Calculated properties

| compound | space group | system | method | remark | result | experimental value |
|---|---|---|---|---|---|---|
| monoclinic Cd2MgO3SZn | Pm | ε = +1.6% along [010], all other strain components zero | r²SCAN | - | lowest zone-centre optic mode frequency (negative when imaginary) 65.47 cm⁻¹ | - |
| NaAsSe2 | R-3m | - | rMGGAC | - | electron effective mass 0.21 mₑ | - |
| Sr3CaRu4P4 | I4mm | - | optB88-vdW | doubtful: the cell and its end members may not have kept one structure | formation energy referenced to the P4/nmm phases of SrRuP and CaRuP 6.793 meV/atom | - |
| tetragonal Ge2MoNi2Pd | P4mm | - | GGA-PBEsol | - | lowest zone-centre optic mode frequency (negative when imaginary) 98.94 cm⁻¹ | - |
| tetragonal Al2AsSb | P-4m2 | - | GGA-PBEsol | doubtful | ε_s 13.0 | - |
| monoclinic CdSSe2TeZn3 | Cm | - | r²SCAN | - | calculated energy band gap 0.75 eV | - |
| orthorhombic K2O4PTl | Imm2 | - | r²SCAN | doubtful | harmonic average of the effective mass of holes over crystal directions 1.351 mₑ | - |
| tetragonal Cd2GaLiS4 | I-42m | - | GGA-PBEsol | - | compression modulus 52 GPa | - |
| trigonal C3Si2Ti | P3m1 | - | r²SCAN | - | calculated smallest direct gap 1.501 eV | - |
| monoclinic AlGa3N3P | Pm | ε = +1.6% along [100], all other strain components zero | GGA-PBEsol | - | lowest zone-centre optic mode frequency (negative when imaginary) 94.39 cm⁻¹ | - |
| Sc5GaN6 | P2/m | - | r²SCAN | - | heat of formation -1.83 eV per atom | - |
| tetragonal H5IrSr2 | I4mm | - | PET-OMAD-S (machine-learned potential) | - | stiffness matrix element C44 27.02 GPa; Poisson's ratio (Voigt–Reuss–Hill average) 0.223; longitudinal sound speed in the polycrystalline material 3.826 km s⁻¹; polycrystalline transverse sound velocity 2.285 km s⁻¹; Debye temperature from elastic wave velocities 317.3 K | - |
| trigonal HfPtS6Ti | P3m1 | - | rVV10 | - | Hill shear modulus 27.76 GPa; isotropic Young's modulus in the Voigt–Reuss–Hill (VRH) scheme 68.82 GPa; stiffness matrix element C11 147.3 GPa; stiffness matrix element C12 37.11 GPa; stiffness matrix element C13 16.52 GPa | - |
| trigonal Ga3InSTe3 | P3m1 | pressure: 0.5 GPa | r²SCAN+D3(BJ) | - | volume change -1.899 % | - |
| triclinic O8Si3Sn | P1 | - | GGA-PBEsol | - | mean atomic volume 17.5 Å³/atom | - |
| NbNS | Immm | - | HSE | - | mean atomic volume 14.2 Å³/atom | - |
| rhombohedral GeSiSn2 | R3m | (0001) biaxial strain, ε = -1.5% | GFN1-xTB (tight binding) | - | strain energy E_s 4.149 meV/atom; mean biaxial stress (tension positive) -1.605 GPa | - |
| orthorhombic Al5InP6 | C222 | - | HSE | - | mean atomic volume 21.3 Å³/atom | - |
| cubic MnO6Pb2Te | Fm-3m | - | PET-OMat-S (machine-learned potential) | not the ground state | lowest zone-centre optic mode frequency (negative when imaginary) -142.3 cm⁻¹ | - |
| rhombohedral CoF6Pt | R-3 | (10-10) biaxial strain, ε = +1.6% | r²SCAN+rVV10 | - | net magnetic moment μ 0.38 Bohr magnetons per atom | - |
| tetragonal AuMnNi | I4mm | - | GGA-PBEsol | not the ground state | DOS within ~0.2 eV of E_F 0.770 states/eV per atom; avg. Fermi velocity v_F 3.259 10⁵ m/s; spin polarisation of the electronic states near the Fermi level -4.93 %; stiffness matrix element C11 158.5 GPa; stiffness matrix element C12 186.4 GPa; stiffness matrix element C13 147.1 GPa | - |
| tetragonal HfLi2Ti | P4mm | using the HfTiAg2 cell parameters | r²SCAN | - | (ρλ)_ab 11.55 10⁻¹⁶ Ω m²; ρλ along the c-axis 19.36 10⁻¹⁶ Ω m² | - |
| rhombohedral Al2AsB4N5 | R3 | - | GGA-PBEsol | - | zero-frequency electronic refractive index (directional average) 2.436 | - |
| InGaN2 | I-42d | +0.5% biaxial strain in the (001) plane | HSE | - | calculated energy band gap 1.46 eV | In0.5Ga0.5N (alloy, wurtzite, P63mc): band gap 1.75 eV (film, 295 K, optical absorption) |
| tetragonal CsK3Te2 | P-4m2 | using the CsK3Se2 cell parameters | B1WC | - | calculated smallest direct gap 3.250 eV | - |
| cubic AuGaZr | F-43m | - | PET-OMAD-S (machine-learned potential) | - | longitudinal sound speed in the polycrystalline material 4.596 km s⁻¹; polycrystalline transverse sound velocity 2.331 km s⁻¹; Debye temperature from elastic wave velocities 286.1 K | - |
| TaPt2Al | P4/mmm | - | r²SCAN+rVV10 | - | mean atomic volume 15.1 Å³/atom | - |
| trigonal C6Si5Ti | P3m1 | - | r²SCAN+D3(BJ) | - | harmonic average of the effective mass of holes over crystal directions 0.854 mₑ | - |
| monoclinic As2Bi3La6Sb | C2/m | - | GGA-PBEsol | without LO-TO splitting | highest-frequency Γ mode without LO–TO splitting 149 cm⁻¹ | - |
| cubic Hf3TiZn4 | Im-3m | - | r²SCAN | - | mass per unit volume 10.26 g/cc; average nearest-neighbour interatomic distance 2.811 Å; lattice parameter a 6.491 Å; Ti–neighbour distance averaged over the 12 closest atoms 2.956 Å; Hf–neighbour distance averaged over the 12 closest atoms 2.956 Å | - |
| rhombohedral CdCl6KRbSn | R3 | - | r²SCAN+rVV10 | - | heat of formation -1.71 eV per atom | - |
| cubic AlMg2NbO6 | Fm-3m | - | GGA-PBEsol | - | largest normal-mode wavenumber at the simulation cell's Brillouin-zone center 945.7 cm⁻¹; median optical transition energy 6.313 eV | - |